Calculated properties

According to r2SCAN+rVV10, CrHfTe4 in P2/m has a volume of 28.5 Å³/atom. According to DFT-r2SCAN, Mg31ZrC48 in Cm, monoclinic has a volume of 10.9 Å³/atom. According to DFT-r2SCAN, Ni48SiB15 in Cm, monoclinic (non-spin-polarized) has a volume of 9.3 Å³/atom. At the r2SCAN+rVV10 level, Bi7OsSb24S48 in P1, triclinic shows a volume of 24.8 Å³/atom. At the DFT-r2SCAN level, HfWN2 in P-6m2 shows a volume of 10.9 Å³/atom. According to DFT-PBEsol, Na2SnSe3 in P2_1/c, monoclinic has a volume of 27.4 Å³/atom. At the r2SCAN+U level, ZnNiGeO4 in P4_122, tetragonal shows a volume of 10.2 Å³/atom. According to r2SCAN+D4, HoTeI in Pmmn has a volume of 38.2 Å³/atom. According to r2SCAN+rVV10, hexaiodobenzene (periodobenzene) has a volume of 24.9 Å³/atom. In the lab, it shows a volume of 25.07 Å³/atom (100 K, diffraction). At the DFT-r2SCAN level, monoclinic dirubidium molybdate shows a volume of 20.2 Å³/atom. Experimentally, it has a volume of 20.24 Å³/atom (diffraction). At the DFT-r2SCAN level, CuGa3P2Se2 in P-4m2 shows a volume of 21.0 Å³/atom. According to DFT-HSE06, CuNi2O4 in I41/amd has a volume of 9.7 Å³/atom.